Simulation summary

## GaAlNAs (P3m1)
DFT-r2SCAN results
atomic volume: 16.6 Å³ per atom

## V5Si (Cmmm), (001) in-plane biaxial strain of +1%
DFT-PBEsol results
atomic volume: 12.9 Å³ per atom

## C6H14N8NiO2 (P2_1/c), 4 GPa
r2SCAN+rVV10 results
atomic volume: 7.4 Å³ per atom
experimental value: C6H14N8NiO2 (P21/c) at ambient pressure: volume = 8.97 Å³/atom (100 K, diffraction)

## YNi2Ge2 (P4/nmm)
DFT-PBEsol results
atomic volume: 15.5 Å³ per atom

## Ti2Ta5 (I4/mmm)
GAM results
atomic volume: 18.1 Å³ per atom

## C2H5O3Re (P2_1/c), 3 GPa
HSE06+D3 results
atomic volume: 9.5 Å³ per atom
experimental value: C2H5O3Re (P21/c) at ambient pressure: volume = 11.16 Å³/atom (150 K, diffraction)

## Cr5B3 (I4/mcm)
DFT-HSE06 results
atomic volume: 8.8 Å³ per atom
experimental value: volume = 9.18 Å³/atom (diffraction)

## alpha-TiAu, (001) in-plane biaxial strain of +1%
PET-OMat-S (machine-learned potential) results
atomic volume: 17.3 Å³ per atom
experimental value: unstrained TiAu (Pm-3m): volume = 17.23 Å³/atom (diffraction)

## Ru2HfGe2 (I4/mmm)
DFT-r2SCAN results
atomic volume: 16.4 Å³ per atom

## BaIn2O4 (P2_1/m), (100) in-plane biaxial strain of +1.6%
DFT-r2SCAN results
atomic volume: 16.1 Å³ per atom
experimental value: unstrained BaIn2O4 (P21/c): volume = 14.68 Å³/atom (diffraction)

## BaSn2Te3 (P-3m1), +1.2% uniaxial strain along [0001]
DFT-PBEsol results
atomic volume: 34.7 Å³ per atom

## Ti2AlN MAX phase
DFT-PBEsol results
atomic volume: 12.9 Å³ per atom

## NbCo3NiAg (R3m)
DFT-r2SCAN results
atomic volume: 12.8 Å³ per atom

## La2FeGaC (P4/mmm)
r2SCAN+rVV10 results
atomic volume: 21.5 Å³ per atom

## MoPd8 (I4/mmm), (001) in-plane biaxial strain of -0.75%
GFN1-xTB (tight binding) results
atomic volume: 16.0 Å³ per atom

## double perovskite Sr2AlTaO6 (Fm-3m), +1.5% biaxial strain in the (110) plane
PET-OMAD-S (machine-learned potential) results
atomic volume: 12.0 Å³ per atom